Computed values

orthorhombic Ba₂Lu₂O₅ [Ima2] / PBEsol / calculated maximum gap around the Fermi energy 2.237 eV / calculated HOMO-LUMO gap 2.237 eV
cubic Mg₄HfSnO₈ [F4̄3m], Sb incorporated on the Sn sublattice (SbSn), sublattice concentration 1/4 / HSE06 / calculated maximum gap around the Fermi energy 2.768 eV / calculated HOMO-LUMO gap 0.822 eV / total spin moment ms of the cell 1 μB / largest single-site spin moment (m_max) 0.262 μB
tetragonal Cu₂GaAlS₄ [I4̄2m], Zn incorporated on the Cu sublattice (ZnCu), Zn doping level: 10% / HSE06 / calculated maximum gap around the Fermi energy 1.948 eV / calculated HOMO-LUMO gap 0.000 eV
skippenite (Bi₂Se₂Te) [R3̄m], Si incorporated on the Te sublattice (SiTe), sublattice concentration 1/7 / rVV10 / calculated maximum gap around the Fermi energy 0.512 eV / calculated HOMO-LUMO gap 0.000 eV [experiment: undoped Bi2Se2Te (alloy, R-3m): band gap = 0.25 eV (ARPES at 10-80 K)]
orthorhombic AgCu₂PS₄ [Pmn2₁], Hf incorporated on the Cu sublattice (HfCu), Hf doping level: 25% / r2SCAN / calculated maximum gap around the Fermi energy 1.156 eV / calculated HOMO-LUMO gap 0.000 eV
trigonal Li₂SrSe₂ [P3̄m1], neutral Sr self-interstitial (Srᵢ), 30-atom supercell / HSE06 / calculated maximum gap around the Fermi energy 3.497 eV / calculated HOMO-LUMO gap 0.000 eV
Hf3ZrS4Se4 [P2/m] / SCAN+rVV10 / calculated maximum gap around the Fermi energy 0.746 eV / calculated HOMO-LUMO gap 0.746 eV
monoclinic Al₈P₇As [Pm], Zn incorporated on the Al sublattice (ZnAl) (site 7 of 8), sublattice concentration 1/32 / HSE06 / calculated maximum gap around the Fermi energy 2.019 eV / calculated HOMO-LUMO gap 0.000 eV